formula  space group  system  method  remark  volume [Å³ per atom]  measured
Cu<sub>2</sub>Ag<sub>2</sub>Ti<sub>3</sub>Zr  I4mm  -  BEEF-vdW  -  17  -
InGaN2  P3m1  -  WC  -  13  -
MoPd2  Cmcm  -  EAM (force field)  -  16  -
half-Heusler PtScSb  F-43m  -  DFT-LDA  -  20  -
ScTiZn4Al2  P4/mmm  -  r2SCAN meta-GGA  -  16  -
TlWOBr<sub>4</sub>  C2/m  under biaxial strain of -0.8% in the (100) plane  rVV10  -  26  -
SnZrCa<sub>2</sub>N<sub>4</sub>  P2/m  at 6 GPa  GGA-PBEsol  -  13  -
rock-salt tantalum(IV) carbide  -  under biaxial strain of -1% in the (110) plane  MS-PBEl  -  11  unstrained TaC (Fm-3m): volume = 11.04 Å³/atom (diffraction)
zinc-blende aluminum monophosphide  -  -  PET-OMat-S+D3(BJ) (machine-learned potential)  -  20  -
AgPN2  I-42d  at 12 GPa  PET-OMAD-S (machine-learned potential)  -  10  -
CdLiFrTeSe  C222<sub>1</sub>  -  r2SCAN+SOC  -  33  -
MoOBr<sub>2</sub>Cl<sub>2</sub>  P1  -  rVV10  -  24  -
Al<sub>2</sub>GaNP<sub>2</sub>  P3m1  under biaxial strain of -0.5% in the (0001) plane  PET-OMAD-S (machine-learned potential)  -  17  -
Ag<sub>4</sub>Rh  I4/m  -1.2% uniaxial deformation along [001]  MS0  -  16  -
RbCsBr<sub>2</sub>F<sub>2</sub>  I4mm  at 1 GPa  PET-MAD-S 1.6 (machine-learned potential)  -  28  -
CrGe (chromium monogermanide)  P2<sub>1</sub>3  -  HISS  doubtful  17  -